revPBE predicts that CoNiSi2 (space group P21) has a DOS near EF (about ±0.2 eV) of 0.402 states/eV per atom.
GGA-PBEsol predicts that FeCoPtNi (space group Pmmm) has a net magnetization of 1.39 μ_B/atom. In experiments on FeCoPtNi (alloy, Fm-3m), the saturation moment per atom is 1.452 μB (50 K, isothermal magnetization).
rVV10 predicts that β′-AgZn has a cell volume per atom of 16.5 Å³ per atom. In experiments on it, the volume is 15.72 Å³/atom (diffraction).
DFT-LDA gives CaPbZr₂O₆ (space group Pmm2) (remark: doubtful) a conduction-band effective mass of 0.90 m_e.
GGA-PBEsol predicts that ordered Sb₀.₅P₁.₅Al (space group P3m1) (remark: doubtful: the cell is unstable against strain in DFT) has an elastic tensor component C11 of 30.03 GPa, an elastic tensor component C12 of 115.7 GPa, an elastic tensor component C13 of 30.28 GPa, an elastic tensor component C33 of 95.71 GPa and an elastic tensor component C44 of -305.6 GPa.
PET-OMAD-S (machine-learned potential) gives Mg2AsBr (space group R-3m) (+0.5% biaxial strain in the (10-10) plane) a cell volume per atom of 22.6 Å³ per atom.
GGA-PBE predicts that BaPbTi₂O₆ (space group I4mm) ((110)-plane biaxial strain: +2%) has a frequency of the lowest Γ-point optical mode (negative values denote imaginary frequencies) of 80.68 cm^-1, a mean high-frequency relative permittivity of 5.587 and a directionally averaged long-wavelength refractive index of 2.364.
r²SCAN gives TiVZn6 (space group P4/mmm) (+1.5% uniaxial strain along [110]) a cell volume per atom of 14.1 Å³ per atom.
r²SCAN gives ordered ZnS₀.₆₂₅Se₀.₃₇₅ (space group P3m1) a low-frequency dielectric constant of 8.9.
GGA-PBEsol gives In₃Ga₄P₇ (space group R3m) a calculated Eg (direct) of 0.733 eV.
GGA-PBEsol gives rock salt silver(I) iodide (+1.6% (001) biaxial strain, out-of-plane dimension fixed) an average nearest-neighbour interatomic distance of 2.992 Å, a minimum first-shell coordination distance d_min of I of 2.992 Å and a longest I–X distance (X = first-shell neighbor) of 3.040 Å.
GGA-PBEsol gives CoNiGeSi (space group Pm) (under +6.75% shear between [001] and [010]) a DOS near EF (about ±0.2 eV) of 0.383 states/eV per atom, a strain-induced change in total energy of 18.17 meV/atom and a σ_shear of 6.974 GPa.
DFT-LDA predicts that TiRh3 (space group Pm-3m) (on the lattice of TiPd3) has a DOS near EF (about ±0.2 eV) of 0.916 states/eV per atom and a mean magnitude of the group velocity on the Fermi surface of 4.054 10⁵ m/s.
r²SCAN predicts that MgHgV₃O₈ (space group P6₃mc) has a maximum atom-resolved spin moment of 1.020 Bohr magnetons.
GGA-PBE gives Li₄TiO₄ (lithium orthotitanate) (space group Cmcm) (+1% uniaxial strain parallel to [001]) a calculated band gap Eg of 4.61 eV.
GGA-PBE gives TaNbTiVO₈ (space group Cm) a net magnetization of 0.20 μ_B/atom.
MACE-MPA-0 (machine-learned potential) gives MoFe2Al (space group Fm-3m) (remark: not the ground state) a formation energy from the elements of -0.20 eV/atom.
GGA-PBEsol predicts that TlSbPBr (space group R3m) ((0001)-plane biaxial strain: +1.6%) has a DOS near EF (about ±0.2 eV) of 0.113 states/eV per atom, a strain-induced change in total energy of 1.942 meV/atom and an avg. in-plane stress (+ = tension) of 0.724 GPa.
HSE predicts that an isolated sheet of InSb₃Te₆ (in the BiSb₃Te₆ lattice) (remark: doubtful) has a VBM depth below vacuum of 5.43 eV.
GGA-PBEsol gives ordered Hf₀.₇₅Zr₀.₂₅Se₂ (space group P4̄2m) (remark: doubtful) a mh* (harmonic average over directions) of 0.622 m_e.
GGA-PBEsol gives ordered Hf₀.₂₅Zr₀.₂₅Ti₀.₅S₂ (space group C222) a frequency of the lowest Γ-point optical mode (negative values denote imaginary frequencies) of -113.4 cm^-1.
DFT-LDA predicts that HfZrSe2Te2 (space group P-3m1) (+3% biaxial strain in the (0001) plane, other dimensions held) has a DOS near EF (about ±0.2 eV) of 0.263 states/eV per atom.
GGA-PBEsol gives Ir₃Co₅ (space group Fmm2) ((100)-plane biaxial strain: -1.2%) (remark: doubtful) a net magnetization of 0.96 μ_B/atom.
PBEsol+U gives an isolated sheet of CrGaS₂Br₂ a calculated band gap Eg of 0.55 eV.
PET-MAD-S 1.6+D3(BJ) (machine-learned potential) gives marcasite iron disulphide (-0.8% uniaxial strain parallel to [001]) a strain-induced change in total energy of 0.756 meV/atom and a σ (uniaxial, tension positive) of -2.318 GPa.
HSE06@PBE predicts that ZrSiO₄ (zirconium orthosilicate) (space group P2₁) has a calculated band gap Eg of 6.45 eV. When ZrSiO4 (I41/amd) is measured, the band gap is 7.1 eV (estimate from synchrotron-excited luminescence spectra).
GGA-PBE gives Be₂YN₂Cl (space group P6̄m2) (remark: without LO-TO splitting) a highest phonon wavenumber at q = 0 (without LO–TO splitting) of 801 cm^-1.
MACE-MPA-0 (machine-learned potential) predicts that ordered Ge₁.₅Si₁.₅N₄ (space group R3) has a polycrystalline shear modulus in the Voigt-Reuss-Hill approximation of 118.2 GPa, an E_VRH of 299.7 GPa, an elastic tensor component C11 of 394.8 GPa, an elastic tensor component C12 of 136.5 GPa, an elastic tensor component C13 of 110.7 GPa and an elastic tensor component C33 of 428.5 GPa.
GGA-PBE gives ordered LiFeP₀.₅As₀.₅ (space group P4mm) (ISPIN = 1) a DOS near EF (about ±0.4 eV) of 0.555 states/eV per atom and an energy difference E − E(FM start) of 0.51 meV per Fe atom.
r²SCAN predicts that CsAgF₃ (space group I4/mcm) has a cell volume per atom of 17.5 Å³ per atom. As measured, it has a volume of 17.94 Å³/atom (diffraction).
SevenNet-l3i5 (machine-learned potential) predicts that WCo₃Si₄ (space group R3) has a K0 of 202 GPa.
DFT-LDA predicts that α-disodium disulfide (space group P6̄2m) ((0001)-plane biaxial strain: -2%) has a mh* (harmonic average over directions) of 0.988 m_e.